Computed values

According to DFT-r2SCAN, Zr3SiN (space group Cmcm, No. 63) has a G of 103 GPa and a Young's modulus of 258 GPa.

At the r²SCAN+rVV10 level, Ti2Ni3Ir3 (space group Pmmm) shows a maximum magnetic moment on an individual atom of 0.33 μ_B, a magnetic polarization J of 0.10 T, a magnitude of the spin polarization at the Fermi level of 18 % and a min(E_non-FM) − E_FM of 4 meV per magnetic atom.

At the HSE06+D3 level, Hg3CdS4 (space group I-42m) shows an atomic volume of 24.8 Å³ per atom.

At the DFT-r2SCAN level, the (30-1) surface of HfTa3N6 (space group P2_1/m, No. 11) shows an adsorption energy of the undissociated H2O molecule with the r²SCAN meta-GGA of -1.02 eV.

According to DFT-PBEsol, Zr2TaC2 (space group C2/c, No. 15) has a B_0 of 193 GPa.

According to DFT-r2SCAN, the (110) surface of TbFeAl (space group Amm2, No. 38) has a surface energy of 1.40 J/m².

According to r²SCAN+rVV10, CdIn2Ga2P4Se (space group R3m) has a B_0 of 72 GPa.

According to DFT-r2SCAN, the (111) surface of DyTl3 (space group Pm-3m, No. 221) has an adsorption energy of the undissociated H2O molecule with the r²SCAN meta-GGA of -0.88 eV.

According to r²SCAN+rVV10, the (112) surface of Te3Se (space group C2/m, No. 12) (remark: perhaps lowered by a distortion) has a surface energy of 0.26 J/m².

At the PET-MAD, on structures that it relaxed and DFT didn't level, the (010) surface of Ni4InSb (space group Cmcm) (remark: on (010), nearest to Ni) shows a H2 dissociation barrier starting from the gas-phase molecule, with energies and relaxed structures from a machine-learned interatomic potential of 0.37 eV and a transition-state energy for H2 dissociation (MLIP energies and geometries) of 0.37 eV.

According to the study of a defect (r²SCAN, against HSE06's band edges), P on the S site (P_S) in Cu2CdGeSe2S2 (space group C2, No. 5) has a formation energy of the defect with the Fermi level at mid-gap, under growth conditions that favour it of 0.91 eV.

According to DFT-r2SCAN, CrTa3Se6 (space group P6_322, No. 182) has a G of 56 GPa and a Young's modulus of 133 GPa.

At the r²SCAN+rVV10 level, a neutral I vacancy (V_I) in AuI3 (auric iodide) (space group P2_1/c, No. 14) (under iodine-rich conditions) shows a defect formation enthalpy ΔH_f of 0.84 eV.

At the RPBE level, the (121) surface of FePd4 (space group I4/m, No. 87) shows a hydrogen adsorption energy calculated with the RPBE functional of -0.37 eV.

At the DFT-r2SCAN level, Ta6Nb3Te2S3 (space group P2_1/m, No. 11) shows a ρ_calc of 10.68 g/cm³, an energy above the convex hull of competing phases of 13 meV/atom, a cohesive energy per atom of 6.33 eV atom⁻¹ and a D(E_F) of 0.46 per eV per atom.

According to r²SCAN+rVV10, Ag3Sn2Si3P6 (space group I-43m, No. 217) has a ρ_calc of 4.96 g/cm³, an energy above the convex hull of competing phases of -57 meV/atom and a cohesive energy per atom of 3.90 eV atom⁻¹.

According to DFT-r2SCAN, a neutral Se vacancy (V_Se) in Hg3Al2Se6 (space group R3, No. 146) has a M_tot(with vacancy) − M_tot(pristine) of 0.00 μ_B.

According to DFT-r2SCAN, Mn2FeAl (space group Imm2) has a maximum magnetic moment on an individual atom of 3.22 μ_B, a magnetic polarization J of 0.00 T, a magnitude of the spin polarization at the Fermi level of 0.00 % and a min(E_non-FM) − E_FM of -63 meV per magnetic atom.

At the r²SCANh level, ordered BeGeAs0.5P1.5 (space group C2, No. 5) shows a computed E_g^dir of 1.90 eV, a computed E_g^SOC of 1.48 eV, a ρ_calc of 3.83 g/cm³ and an energy above the convex hull of competing phases of 4 meV/atom.

According to DFT-r2SCAN, Y2N (space group R-3m) has a ΔE_f of -1.23 eV atom⁻¹.

At the r²SCAN+rVV10 level, BiZr4Te3 (space group Pmmn, No. 59) shows a ΔE_f of -0.90 eV atom⁻¹.

At the DFT-r2SCAN level, wurtzite LiBr (space group P63mc) shows a net magnetization of 0.00 μB/atom.

At the r²SCAN+rVV10 level, Sr3Bi2O (space group Cmcm) shows an atomic volume of 30.5 Å³ per atom.

At the DFT-r2SCAN level, Ag2CuPSe4 (space group I-4, No. 82) shows a ρ_calc of 5.57 g/cm³, an energy above the convex hull of competing phases of 13 meV/atom and a cohesive energy per atom of 3.06 eV atom⁻¹.

At the r²SCAN+rVV10 level, Mg3WO6 (space group P2_1/c, No. 14) shows a net magnetization of 0.00 μB/atom.

At the r²SCAN+U level, Co2As2O7 (cobalt(II) pyroarsenate) (space group P2_1/c, No. 14) shows an atomic volume of 12.3 Å³ per atom. Experiment gives Co2As2O7 (P-1) a volume of 11.81 Å³/atom (295 K, diffraction).

According to DFT-r2SCAN, CdPtF6 (space group R-3, No. 148) has a net magnetization of 0.00 μB/atom.

At the r²SCAN+rVV10 level, wurtzite magnesium telluride (space group P6_3mc, No. 186) shows a net magnetization of 0.00 μB/atom.

At the DFT-r2SCAN level, La2Pd4Al3 (space group Cmce, No. 64) shows a lowest principal value of ρ_e-ph at 300 K from the r2SCAN functional of 132.66 μΩ cm, a maximum-to-minimum directional resistivity ratio from the r²SCAN functional of 1.40, a phonon-limited resistivity at 77 K from the Ziman formula (r2SCAN) of 30.90 μΩ cm, a r2SCAN phonon-limited TCR at 300 K of 0.350 % per K, a τ_Drude (300 K, r2SCAN) of 5.5 fs and a r2SCAN plasma frequency of 2.40 eV.

According to DFT-r2SCAN, the (100) surface of Pb2O3 (dilead trioxide) (space group P2_1/c, No. 14) has a χ (semilocal DFT) of 4.13 eV and a semilocal ionization energy of 5.61 eV.

At the RPBE level, the (011) surface of MnP-type PdSi (space group Pnma) shows an oxygen adsorption energy calculated with the RPBE functional of -0.23 eV, a CO adsorption energy (RPBE) of -0.40 eV and a ΔE(*O) − ΔE(*CO) (GGA-RPBE) of 0.18 eV.

According to r²SCAN+rVV10, La3ZrSb5 (space group P6_3/mcm, No. 193) has an atomic volume of 28.5 Å³ per atom.